- LiAs<sub>3</sub>O<sub>8</sub> (space group C2/m, #12): CHGNet 0.3.0 (machine-learned potential) volume 12.3 Å³ per atom
- TiMnSe<sub>4</sub> (space group C2/m, #12): r2SCAN+rVV10 bulk modulus 35 GPa
- K3RbCl8F4 (space group I4/mmm): HSE06 volume 26.0 Å³ per atom
- Li<sub>2</sub>BaSiSe<sub>4</sub> (space group I-42m, #121): SG4 energy of formation -1.20 eV per atom
- Mn<sub>2</sub>Pd<sub>3</sub>Ni<sub>3</sub> (space group Pmmm, #47): SevenNet-l3i5 (machine-learned potential) lowest optical phonon at the zone centre (negative if imaginary) 92.53 cm⁻¹
- C<sub>12</sub>H<sub>12</sub>Cl<sub>4</sub>CuN<sub>2</sub> (space group P-1, #2): r2SCAN net moment 0.03 μB per atom
- CO2 (space group P42/mnm), at 1 GPa: rVV10 volume 12.9 Å³ per atom [observed: CO2 (Pa-3) at ambient pressure: volume 14.82 Å³/atom (150 K, diffraction)]
- Al6AsN5 (space group P31m): HSE06 mean electron mass 0.28 electron masses
- Sn<sub>4</sub>S<sub>3</sub>Se (space group Amm2, #38), at 1.5 GPa: PBE0 calculated band gap 1.02 eV [observed: SnS0.75Se0.25 (alloy, orthorhombic, Pnma): smallest direct gap 1.2 eV (film, UV-Vis transmission)]
- Y2ScInAs4 (space group I-4m2): PBEsol energy of formation -1.05 eV per atom
- Si<sub>3</sub>C<sub>4</sub> (space group C2/m, #12), +4.5% shear strain between [100] and [010]: HSE06 calculated smallest direct gap 2.337 eV, hole mass (harmonic mean over directions) 0.446 m_e, energy relative to the unstrained cell 13.67 meV/atom, shear stress 9.879 GPa
- Li<sub>3</sub>CuCl<sub>6</sub> (space group R3, #146): HSE06 volume 19.2 Å³ per atom
- Pd<sub>2</sub>AuMg (space group P4<sub>2</sub>/mmc, #131), +0.5% uniaxial strain along [110]: r2SCAN volume 16.0 Å³ per atom
- RbBrF (space group I4/mmm, #139), on the lattice of RbClF: r2SCAN mean electron mass 1.23 electron masses
- In<sub>5</sub>AlP<sub>5</sub>Bi (space group P3m1, #156): TM calculated band gap 0.00 eV
- GeSeTe (space group P1, #1): HSE06+D3(BJ) (remark: doubtful: it includes the strain energy of another functional's geometry) energy of formation -0.09 eV per atom